Relaxed structures from a DFT study of Ni on Zr's site in Pb2ZrTiO6 (R3m)

They can include metastable forms and reference structures, such as a clean host or a free molecule. Learned potentials proposed many of the starting structures, and made any amorphous part.

A periodic cell (NiO36Pb12Ti6Zr5, charge +2), relaxed in r2SCAN with forces of up to 0.36 eV/Å left:
60
Lattice="5.7339 -6.621 -4.7477 -2.867 8.2762 -4.7477 5.7339 6.621 4.7477" pbc="T T T"
O 4.407 2.38 -7.905
Ti 2.723 1.593 -6.172
O 5.604 -1.671 -5.267
O 4.288 0.875 -5.323
O 2.929 3.303 -5.294
O 4.345 5.714 -5.338
O 1.443 5.789 -5.348
O 7.099 5.782 -5.253
Pb 3.063 -1.671 -4.876
Pb 5.569 3.313 -4.914
Pb -0.062 3.441 -4.771
Zr 5.89 -0.041 -3.916
Zr 2.8 5.047 -3.883
Zr 8.55 5.014 -3.944
O 7.256 -1.081 -2.854
O 4.198 -0.79 -2.892
O 2.761 6.863 -2.918
O 1.183 9.487 -2.948
O 5.617 1.732 -2.817
O 1.312 4.083 -2.828
O 4.329 4.218 -2.821
O 8.614 6.739 -2.82
O 4.124 9.136 -2.832
O 7.317 9.114 -2.813
O 7.064 4.129 -2.745
O 0.537 10.764 -2.742
Pb 3.079 1.601 -2.584
Pb 5.759 -3.382 -2.461
Pb 8.813 1.915 -2.519
Pb 5.738 6.386 -2.474
Pb -0.169 6.866 -2.535
Ti 2.914 -1.614 -1.547
Ti 0.079 3.335 -1.476
Ti 5.786 3.263 -1.529
Ti 8.594 -1.512 -1.421
Ti 2.965 8.23 -1.415
O 2.828 0.078 -0.625
O 4.113 2.496 -0.59
O 1.382 7.52 -0.601
O 8.469 0.011 -0.47
O 7.05 2.463 -0.454
O 9.956 2.527 -0.522
O 5.589 4.941 -0.533
O 4.24 7.373 -0.48
O 7.135 7.412 -0.473
O 2.876 9.896 -0.499
O 4.36 12.409 -0.481
O 1.395 2.483 -0.424
Pb 3.103 4.781 -0.242
Pb 0.129 0.09 -0.08
Pb 5.836 0.135 -0.104
Ni 2.785 1.565 0.511
Zr 8.635 1.662 0.938
Zr 5.724 6.579 0.948
O 8.63 3.43 1.92
O 4.194 5.494 1.878
O 4.293 10.64 1.899
O 7.184 5.668 1.955
O 5.584 8.313 1.978
Pb 5.904 3.421 2.235

A periodic cell (NiO36Pb12Ti6Zr5, charge -4), relaxed in r2SCAN with forces of up to 0.23 eV/Å left:
60
Lattice="5.7339 -6.621 -4.7477 -2.867 8.2762 -4.7477 5.7339 6.621 4.7477" pbc="T T T"
O 4.491 2.383 -7.056
Ti 2.954 1.63 -6.194
O 4.372 5.651 -5.304
O 7.137 5.686 -5.285
O 5.618 -1.705 -5.238
O 2.673 3.275 -5.233
O 1.475 5.803 -5.245
O 4.127 0.726 -5.047
Pb 0.192 3.201 -4.877
Pb 5.803 3.458 -4.896
Pb 3.048 -1.594 -4.809
Zr 8.69 5.053 -3.957
Zr 5.823 0.024 -3.922
Zr 2.897 5 -3.884
O 3.061 -3.249 -2.892
O 7.285 -0.994 -2.906
O 4.387 4.011 -2.867
O 1.304 4.138 -2.89
O 7.13 4.146 -2.892
O 1.705 8.982 -2.872
O 7.317 9.027 -2.905
O 4.364 -0.919 -2.826
O 5.883 1.712 -2.827
O 2.991 6.654 -2.781
O 8.706 6.734 -2.83
Pb 0.125 7.206 -2.779
O 4.397 9.008 -2.722
Pb 5.69 -3.257 -2.521
Pb 8.801 1.757 -2.489
Pb 5.741 6.712 -2.435
Pb 2.976 1.679 -2.217
Ti 5.889 3.348 -1.576
Ti 0.041 3.44 -1.591
Ti 2.88 -1.74 -1.541
Ti 8.609 -1.677 -1.532
Ti 2.936 8.245 -1.474
O 1.557 2.708 -0.65
O 3.065 -0.107 -0.582
O 8.596 -0.043 -0.561
O 10.16 2.343 -0.583
O 4.547 2.444 -0.574
O 7.316 2.546 -0.577
O 5.747 4.964 -0.572
O 1.397 7.457 -0.616
O 7.068 7.464 -0.593
O 4.312 7.421 -0.469
O 2.819 9.889 -0.531
O 4.424 12.375 -0.5
Pb 5.414 0.186 -0.208
Pb 0.066 0.25 -0.102
Pb 2.945 4.725 -0.023
Zr 8.608 1.601 0.842
Zr 5.804 6.546 0.904
Ni 1.701 1.846 0.989
O 3.008 3.39 1.889
O 4.272 5.719 1.912
O 7.382 5.744 1.874
O 5.796 8.333 1.871
O 4.278 10.581 1.924
Pb 5.257 2.979 2.031

A periodic cell (NiO36Pb12Ti6Zr5, charge -4), relaxed in r2SCAN with forces of up to 0.22 eV/Å left:
60
Lattice="5.7339 -6.621 -4.7477 -2.867 8.2762 -4.7477 5.7339 6.621 4.7477" pbc="T T T"
O 4.243 2.713 -7.076
Ti 2.838 1.726 -6.201
O 4.345 5.604 -5.34
O 7.122 5.779 -5.308
O 1.488 5.913 -5.267
O 5.555 -1.714 -5.216
O 4.202 0.743 -5.246
O 2.61 3.23 -5.106
Pb 5.688 3.416 -4.867
Pb 2.963 -1.51 -4.81
Zr 8.585 5.008 -3.997
Zr 5.793 0.011 -3.895
Zr 2.82 4.989 -3.913
Ni -0.493 8.911 -3.8
O 4.201 -0.784 -2.888
O 4.343 4.102 -2.875
O 7.077 4.14 -2.897
O 1.237 4.223 -2.862
O 2.965 6.738 -2.87
O 8.713 6.726 -2.879
O 7.294 9.017 -2.902
O 1.633 9.072 -2.875
O 7.167 -0.929 -2.793
O 5.722 1.752 -2.841
O 4.345 9.074 -2.77
Pb 6.231 -3.415 -2.683
Pb -0.196 6.677 -2.566
Pb 8.738 1.747 -2.478
Pb 5.609 6.756 -2.446
Pb 2.979 1.636 -2.284
Ti 2.906 -1.741 -1.568
Ti 5.841 3.359 -1.558
Ti 8.61 -1.574 -1.526
Ti -0.008 3.362 -1.535
Ti 2.808 8.257 -1.519
O 3.098 0.017 -0.648
O 10.062 2.376 -0.613
O 4.405 2.603 -0.572
O 7.227 2.558 -0.563
O 1.427 2.66 -0.625
O 5.676 4.989 -0.556
O 7.097 7.402 -0.585
O 1.396 7.457 -0.572
O 2.802 9.931 -0.569
O 8.497 -0.012 -0.512
O 4.309 7.502 -0.536
O 4.423 12.458 -0.448
Pb 2.948 4.532 -0.163
Pb 0.129 0.022 -0.09
Pb 5.459 0.037 -0.12
Pb 5.723 9.858 -0.072
Zr 8.612 1.673 0.866
Zr 5.735 6.572 0.887
O 5.728 8.392 1.828
O 8.698 3.436 1.876
O 2.912 3.499 1.871
O 7.259 5.789 1.925
O 4.243 10.61 1.86
Pb 5.214 2.969 1.986
O 4.178 5.849 1.954

A periodic cell (NiO36Pb12Ti6Zr5, charge -4), relaxed in r2SCAN with forces of up to 0.26 eV/Å left:
60
Lattice="5.7339 -6.621 -4.7477 -2.867 8.2762 -4.7477 5.7339 6.621 4.7477" pbc="T T T"
O 4.118 2.436 -7.527
Ti 2.908 1.682 -6.23
O 5.444 -1.635 -5.265
O 1.502 5.734 -5.311
O 4.339 0.941 -5.244
O 2.755 3.264 -5.219
O 4.379 5.657 -5.248
O 7.137 5.826 -5.24
Pb 0.071 3.273 -4.808
Pb 5.798 3.392 -4.768
Zr 8.667 5.042 -3.979
Zr 5.748 -0.008 -3.912
Zr 2.869 4.994 -3.869
O 7.183 -1.02 -2.893
O 0.164 1.743 -2.897
O 7.098 4.154 -2.921
O 2.929 6.722 -2.852
O 4.185 -0.694 -2.798
O 5.895 1.746 -2.833
O 4.372 4.031 -2.809
O 1.298 4.165 -2.837
O 8.62 6.661 -2.786
O 1.557 8.996 -2.756
O 7.144 8.958 -2.83
O 4.202 9.164 -2.823
Pb 2.712 1.475 -2.682
Pb -0.024 7.225 -2.723
Pb 6.237 -3.506 -2.632
Pb 8.587 1.821 -2.487
Pb 5.894 6.694 -2.447
Ti 2.964 -1.794 -1.524
Ti 8.592 -1.621 -1.457
Ti 5.747 3.332 -1.541
Ti -0.047 3.461 -1.52
Ti 2.887 8.224 -1.466
O 10.152 2.286 -0.587
O 7.353 2.638 -0.622
O 8.462 0.005 -0.535
O 5.785 4.992 -0.548
O 1.52 7.372 -0.491
O 7.199 7.378 -0.532
O 4.41 7.53 -0.546
O 2.762 9.879 -0.495
O 4.443 12.327 -0.487
O 4.603 2.494 -0.388
O 3.085 -0.272 -0.317
O 1.337 2.917 -0.345
Ni 2.242 1.343 -0.242
Pb 5.451 0.127 -0.081
Pb 8.557 4.988 -0.083
Pb 2.862 4.7 -0.009
Zr 8.566 1.664 0.865
Zr 5.694 6.564 0.894
O 8.711 3.465 1.801
O 7.283 5.832 1.942
O 4.266 10.534 1.878
Pb 5.207 2.929 2.032
O 2.916 3.456 1.97
O 4.196 5.816 1.976
Pb 5.703 6.761 4.567

A periodic cell (NiO36Pb12Ti6Zr5, charge -1, atomic moments summing to 1 μB), relaxed in r2SCAN with forces of up to 0.29 eV/Å left:
60
Lattice="5.7339 -6.621 -4.7477 -2.867 8.2762 -4.7477 5.7339 6.621 4.7477" pbc="T T T"
O 4.171 2.472 -7.597
Ti 2.931 1.712 -6.286
Pb 5.963 3.504 -5.547
O 4.21 0.744 -5.276
O 4.274 5.747 -5.253
O 5.621 -1.735 -5.172
O 2.744 3.237 -5.186
O 1.316 5.702 -5.202
O 7.052 5.729 -5.228
Pb 3.141 -1.505 -5
Pb 0.278 3.487 -5.049
Zr 8.669 4.972 -3.973
Zr 5.832 0.102 -3.913
Zr 2.967 5.043 -3.89
O 4.172 -0.88 -2.851
O 8.473 6.691 -2.857
O 1.135 9.102 -2.895
O 7.134 -0.922 -2.77
O 1.326 4.034 -2.808
O 2.681 6.748 -2.801
O 4.073 9.102 -2.831
Pb 6.054 -3.155 -2.652
O 5.551 1.692 -2.667
O 7.086 4.16 -2.715
Pb 6.065 6.772 -2.664
Pb 0.198 6.918 -2.695
O 7.059 8.997 -2.688
Pb 8.937 1.744 -2.57
O 4.204 4.039 -2.625
Pb 3.06 1.812 -2.474
Ti 2.946 -1.632 -1.569
Ti 5.854 3.392 -1.649
Ti 8.626 -1.557 -1.51
Ti 0.066 3.378 -1.545
Ti 2.991 8.222 -1.466
O 1.362 7.509 -0.564
O 2.716 -0.113 -0.472
O 9.966 2.469 -0.511
O 7.172 7.335 -0.54
O 2.701 9.892 -0.529
O 4.272 12.354 -0.531
O 8.567 -0.057 -0.442
O 1.354 2.412 -0.414
O 4.048 2.364 -0.374
O 6.984 2.427 -0.426
O 5.563 4.833 -0.378
O 4.255 7.477 -0.445
Pb 0.289 0.122 -0.291
Pb 5.568 0.387 -0.111
Pb 3.122 4.665 -0.082
Ni 2.716 1.647 0.777
Zr 8.614 1.678 0.819
Zr 5.809 6.605 0.82
O 4.164 5.742 1.942
O 2.699 3.316 1.977
O 8.463 3.333 1.987
O 7.129 5.658 1.995
O 5.613 8.249 2.046
O 4.279 10.621 1.985
Pb 5.988 3.406 2.115
